Calculated properties

formula; space group; case; theory; remark; result; experimental value
Ga8N7P; Cm; neutral Ga vacancy (site 3 of 6), 32-atom cell; r2SCAN; -; "mean outward shift of the defect site's first shell of neighbours -0.624 Å; largest shift of a host atom 1.872 Å"; -
thiospinel NiCo2S4; -; neutral S_{Ni} center, 28-atom cell; LDA; -; density of states within about 0.4 eV of the Fermi level 0.605 states/eV per atom; -
triclinic CaGe2O5; -; -; DD-r2SCANH; -; "theoretical widest gap near the Fermi level 6.127 eV; theoretical gap between filled and empty levels 6.127 eV"; -
CaScZn4; F-43m, no. 216; Hg_{Zn} center, 1 in 16; LDA; -; density of states within about 0.4 eV of the Fermi level 0.595 states/eV per atom; -
W2Rh3Zn; P4/mmm, no. 123; -; PBEsol; -; "elastic constant C33 356.2 GPa; elastic constant C44 168.6 GPa; Poisson's ratio (Hill average) 0.282; longitudinal speed of sound in a polycrystal 5.535 km/s; transverse speed of sound in a polycrystal 3.050 km/s; elastic Debye temperature 419.4 K"; -
IrCoZn; I4mm, no. 107; -; PBEsol; -; "density of states within about 0.4 eV of the Fermi level 1.023 states/eV per atom; spin polarisation near the Fermi level -8.58 %; largest spin moment on one atom 1.077 μB"; -
SrAu4Sb; F-43m, no. 216; neutral Sb_{Au} center, 24-atom cell; PBEsol; -; density of states within about 0.4 eV of the Fermi level 0.265 states/eV per atom; -
CuBSe2(010) surface; Pna2_1, no. 33; 11.0 Å film; HSE06; -; surface energy 0.20 J/m2; -
LiCdInSe3; Cm, no. 8; -; vdW-DF-C09; -; theoretical smallest direct gap 1.095 eV; -
CrMnNi4; Amm2; -; BEEF-vdW; doubtful; "density of states within about 0.4 eV of the Fermi level 1.333 states/eV per atom; spin polarisation near the Fermi level -2.91 %; largest spin moment on one atom 2.165 μB"; -
Ba3Ca3As4P2; R32; -; HSE06; -; "density 4.033 g/cm³; mean distance to the nearest neighbour 2.796 Å; lattice constant a 8.206 Å; lattice constant c 18.93 Å; mean distance from As to its nearest neighbour 2.463 Å; mean distance from P to its nearest neighbour 2.424 Å"; -
YMn6Ge6; P6/mmm, no. 191; -; HSE06; doubtful: it relaxed to a cell whose proportions differ from the given one's by over 8%; "density of states within about 0.4 eV of the Fermi level 0.327 states/eV per atom; spin polarisation near the Fermi level -4.52 %; largest spin moment on one atom 4.102 μB"; ordered moment 1.98 μB (for Mn, 2 K, neutron diffraction)
Nb3Co; Pm-3n, no. 223; neutral Nb_{Co} center, 32-atom cell, Nb-rich; r2SCAN; -; formation energy 0.63 eV; -
Zr2AsN; P4/mmm; (110) surface, 10.1 Å film; PBEsol; -; work function 3.87 eV; -
NaMnSi2O6; C2/c; neutral O vacancy (site 1 of 3), 40-atom cell; HSE06; -; "mean outward shift of the defect site's first shell of neighbours -0.013 Å; largest shift of a host atom 0.156 Å"; -
rocksalt ZrC; -; Sc_{Zr} center, 1 in 16; r2SCAN+SOC; -; density of states within about 0.4 eV of the Fermi level 0.157 states/eV per atom; -
Ba2Ca2As2O; I4/mmm; neutral Ca vacancy, 35-atom cell, from the pure elements; SevenNet-l3i5+D3(BJ) (machine-learned potential); -; formation energy 2.99 eV; -
SnGe2C3Si2; P1; -; OFR2; -; formation energy 0.34 eV/atom; -
Ag3Cu; R-3m; -; r2SCAN+SOC; -; "density of states within about 0.2 eV of the Fermi level 0.259 states/eV per atom; mean Fermi velocity 13.33 10⁵ m/s"; -
Sc4Li3AgSe8; I-4; -; PBEsol; -; formation energy -1.43 eV/atom; -
FePt12In3; P4/mmm; neutral Pt vacancy (site 1 of 5), 32-atom cell, from the pure elements; PET-OMat-S (machine-learned potential); -; formation energy 1.46 eV; -
HfTaSi; -; (001) film, about 7 Å thick (on the ordered crystal's own axes); HSE06; -; density of states within about 0.2 eV of the Fermi level 0.489 states/eV per atom; -
Y2Ir3Ga; R-3m, no. 166; neutral V_{Y} center, 24-atom cell, from the pure elements; r2SCAN+D3(BJ)-ATM; -; formation energy 3.05 eV; -
ordered Cd0.2Hg0.8Se0.4Te0.6; I-4m2, no. 119; -; HSEsol; -; theoretical band gap 0.00 eV; -